DFT results

According to SCAN, layered perovskite MoO₄Sr₂ (I4/mmm) has an electronic density of states near the Fermi level (within about 0.2 eV) of 0.337 states/eV per atom. At the r2SCAN level, an atomically thin sheet of GaSe (uniaxially strained by +1.5% along a shortest lattice vector) shows an ionization potential (IP) of 6.0 eV. According to PBEsol, IrPt₃Si₄ (Cm) ([001] axis strained uniaxially by -1.5%) has a V/N of 15 Å^3/atom. According to r2SCAN, S₄TiZr (P4̄m2) has a mass per unit volume of 3.779 g cm⁻³, an average nearest-neighbor distance of 2.478 Å, a unit cell dimension a of 4.312 Å, a unit-cell edge length c of 6.318 Å and a mean S-site bond distance (CN = 2) of 2.478 Å. According to rev-vdW-DF2, Ge₂Sc₂Te₅ (P3̄m1) (uniaxially strained by -3.6% along [0001], zero transverse strain) (remark: doubtful) has an average electron effective mass of 0.42 m0. According to LDA, 1T-Te₂Ti (+1% (0001) biaxial strain) has an electronic density of states near the Fermi level (within about 0.2 eV) of 0.485 states/eV per atom, an average Fermi velocity of 4.310 10⁵ m/s, a total energy per atom referenced to zero strain of 1.757 meV per atom and a mean in-plane stress σ∥ (positive = tensile) of 1.113 GPa. According to PW91, Ba3Ag2 (R-3) has an electronic density of states near the Fermi level (within about 0.4 eV) of 0.839 states/eV per atom. At the PBE level, B₂Ni₁₃Y₃ (P6/mmm) (under biaxial strain of +1.5% in the (0001) plane, other dimensions fixed) shows a net spin moment of 0.1 μB/atom. In experiments on unstrained B2Ni13Y3 (phase not stated), the saturation moment per atom is 0.0139 μB (5 K, in 5 T, weak ferromagnetism). According to PBE, Cl₃RbV (P6₃/mmc) has a lowest optical phonon frequency at Γ (imaginary shown as negative) of 19.48 cm^-1. At the PBE level, CHf₄N (P2/c) (lattice parameters set to Ti₄CN values) shows an electronic density of states near the Fermi level (within about 0.4 eV) of 0.434 states/eV per atom. According to PET-OMat-S (machine-learned potential), Ti2PdNiSi4 (Pm) has a K0 of 143 GPa. According to PBE, ClF₃Sr₂ (R3m) has a V/N of 21 Å^3/atom. According to PBEsol, Au₅Cu₃ (I4/mmm) ([110] axis strained uniaxially by -2.4%) has a unit-cell edge length c of 7.743 Å, a mass per unit volume of 16.26 g cm⁻³, an average nearest-neighbor distance of 2.740 Å, a shortest Cu–neighbor distance in the first coordination shell of 2.740 Å, a distance from Cu to its farthest first-shell neighbor of 2.785 Å and a mean strain normal to the load axis of 1.089 %. At the rev-vdW-DF2 level, Sn4SSeTe2 (P2/m) (+3% biaxial strain in the (001) plane, other dimensions held) shows a total energy per atom referenced to zero strain of 15.08 meV per atom and a mean in-plane stress σ∥ (positive = tensile) of 2.528 GPa. According to PBE, GaTe (R3m) (remark: doubtful: the gap is so narrow that the bands may be crossed or inverted) has a calculated smallest direct gap of 0.457 eV. In experiments on GaTe (P63/mmc), the smallest direct gap is 1.45 eV (film, optical transmission). At the PET-OMat-S (machine-learned potential) level, Mn₂SeTe (P2/m) shows a V/N of 22 Å^3/atom.